DFT results

crystal, space group, system, functional, remark, result, measured
Sc₃SnB, Pm-3m, -, r2SCAN meta-GGA, -, ΔEf -0.69 eV atom⁻¹, -
PrBiO3, R3c, -, "PBEsol, with the gap widened to HSE06's", 4f levels left out, ion-clamped dielectric constant (Eg increased to the HSE06 value) 4.9; static relative permittivity εr with the bandgap opened to match HSE06 20.1, -
KMg₂ScS₄, P-3m1, -, HSE06 hybrid DFT, -, calculated minimum direct band gap 3.76 eV, -
kotulskite (PdTe), P63/mmc, -, linear response in PBEsol, -, λ 0.72, "electron–phonon coupling constant = 0.7 (polycrystal, by McMillan's formula, McMillan formula from Tc and a Debye temperature of 200 K)"
Be₁₂SiB₆, Cm, -, "r2SCAN, from the optical spectrum", -, Drude plasma frequency 5.10 eV, -
BeSiO₃, Ibam, -, HSE06 hybrid DFT, -, calculated minimum direct band gap 7.70 eV; theoretical density 2.66 g/cm3; energy above the lowest-energy combination of other phases 24 meV atom⁻¹, -
Na3BiSe3, P213, -, r2SCAN meta-GGA, -, shear modulus G 12 GPa; modulus of elasticity 31 GPa, -
LiIn₄P₃Te₂, I-4m2, -, r2SCAN+rVV10, -, shear modulus G 20 GPa; modulus of elasticity 53 GPa, -
CdGa₂GeAs₄, Pmn2₁, -, r2SCAN+rVV10, -, "κL along the highest-κ direction at room temperature (r2SCAN, BTE) 11.13 W m-1 K-1", -
BeB₂S₄, I-4, temperature: 300, Boltzmann equation in r2SCAN, -, "average lattice thermal conductivity at room temperature (r2SCAN) 56.2 W m-1 K-1; r2SCAN BTE phonon thermal conductivity κph in the direction of poorest heat conduction at room temperature 50.70 W m-1 K-1; anisotropy factor κ_lat(max)/κ_lat(min) at room temperature from the BTE with the r2SCAN meta-GGA 1.32; mean ratio of phonon line width to phonon frequency at room temperature (DFT-BTE, r2SCAN) 0.36 %; coherence fraction κC/(κP + κC) at room temperature from r2SCAN BTE calculations 0.21 %", -
Li2MgGe2Te2Se2, R-3m, -, r2SCAN+rVV10, -, V/N 22.7 A^3/atom, -
CaTc₂Ge₂, C2/m, -, DFT (PBEsol), -, net magnetization 0.00 μB per atom, -